{"compound": "KLi2AsS4", "space_group": "I-42m", "method": "HSE", "remark": "without LO-TO splitting", "top zone-centre optical mode [cm^-1]": 425}
{"compound": "ZrPtO₄", "space_group": "I4₁md", "system": "in the TiPtO₄ lattice", "method": "GGA-PBEsol", "remark": "without LO-TO splitting", "top zone-centre optical mode [cm^-1]": 885}
{"compound": "SrAuSn₂Si", "space_group": "I4mm", "method": "GGA-PBEsol", "remark": "without LO-TO splitting", "top zone-centre optical mode [cm^-1]": 339}
{"compound": "HfSn₂S₃Se₃", "space_group": "R3", "method": "rVV10", "remark": "without LO-TO splitting", "top zone-centre optical mode [cm^-1]": 301}
{"compound": "ZrSiO4", "space_group": "I41/amd", "method": "GGA-PBEsol", "remark": "without LO-TO splitting", "top zone-centre optical mode [cm^-1]": 994, "lab value": "highest zone-centre phonon 1008 cm⁻¹ (zircon, tetragonal, Raman spectroscopy)"}
{"compound": "zincblende MgSe", "space_group": "F4̄3m", "system": "-1.2% isotropic strain within the (001) plane", "method": "GGA-PBEsol", "remark": "without LO-TO splitting", "top zone-centre optical mode [cm^-1]": 278}
{"compound": "TaNb₂As₅", "space_group": "Cmc2₁", "method": "PET-OMat-S (machine-learned potential)", "remark": "without LO-TO splitting", "top zone-centre optical mode [cm^-1]": 279}
{"compound": "Bi₂O₂Te", "space_group": "I4/mmm", "system": "+3% strain applied along the [001] axis", "method": "GGA-PBEsol", "remark": "without LO-TO splitting", "top zone-centre optical mode [cm^-1]": 398}
{"compound": "ZnHgBi₂As₂", "space_group": "Pm", "method": "PET-OMat-S (machine-learned potential)", "remark": "without LO-TO splitting", "top zone-centre optical mode [cm^-1]": 151}
{"compound": "Sn5SSe2Te2", "space_group": "R3m", "method": "DFT-LDA", "remark": "without LO-TO splitting", "top zone-centre optical mode [cm^-1]": 198}
{"compound": "HfZr₄", "space_group": "Immm", "system": "+1% isotropic strain within the (010) plane", "method": "PET-MAD-S 1.6 (machine-learned potential)", "remark": "without LO-TO splitting", "top zone-centre optical mode [cm^-1]": 172}
{"compound": "MgYPdAu", "space_group": "F-43m", "method": "DFT-LDA", "remark": "without LO-TO splitting", "top zone-centre optical mode [cm^-1]": 231}
{"compound": "HfV₂N", "space_group": "P4/nmm", "method": "GGA-PBEsol", "remark": "without LO-TO splitting", "top zone-centre optical mode [cm^-1]": 547}
{"compound": "NbPt₂S₅Se", "space_group": "P3m1", "method": "GFN1-xTB (tight binding)", "remark": "doubtful: it relaxed to a cell whose proportions differ from the given one's by over 8%; without LO-TO splitting", "top zone-centre optical mode [cm^-1]": 314}
{"compound": "Ca₂AuAg", "space_group": "P4/mmm", "method": "optPBE-vdW", "remark": "without LO-TO splitting", "top zone-centre optical mode [cm^-1]": 190}
{"compound": "CaClI", "space_group": "C2/m", "system": "+3% uniaxial deformation along [001], cell otherwise fixed", "method": "r2SCAN+D3(BJ)", "remark": "without LO-TO splitting", "top zone-centre optical mode [cm^-1]": 236}
{"compound": "Hg₃BeSeTe₃", "space_group": "Pmm2", "method": "HSE", "remark": "without LO-TO splitting", "top zone-centre optical mode [cm^-1]": 447}
{"compound": "Ti₃Cu₂", "space_group": "I4/mmm", "method": "GGA-PBEsol", "remark": "without LO-TO splitting", "top zone-centre optical mode [cm^-1]": 298}
{"compound": "Y2RuCo3", "space_group": "R-3m", "method": "HSE", "remark": "without LO-TO splitting", "top zone-centre optical mode [cm^-1]": 252}
{"compound": "LiTlZrF6", "space_group": "P312", "system": "-3% biaxial strain in the (0001) plane", "method": "GGA-PBEsol", "remark": "without LO-TO splitting", "top zone-centre optical mode [cm^-1]": 573}
{"compound": "ZnIn₂Se₄", "space_group": "P4̄2m", "method": "DFT-LDA", "remark": "without LO-TO splitting", "top zone-centre optical mode [cm^-1]": 229}
{"compound": "CaCdAl₈O₁₄", "space_group": "C2", "system": "+1.5% strain applied along the [010] axis", "method": "r²SCAN", "remark": "without LO-TO splitting", "top zone-centre optical mode [cm^-1]": 921}
{"compound": "Cd6MgSe3Te4", "space_group": "R3m", "method": "GGA-PBEsol", "remark": "without LO-TO splitting", "top zone-centre optical mode [cm^-1]": 300}
{"compound": "BaZnGa", "space_group": "P63/mmc", "method": "GGA-PBEsol", "remark": "without LO-TO splitting", "top zone-centre optical mode [cm^-1]": 183}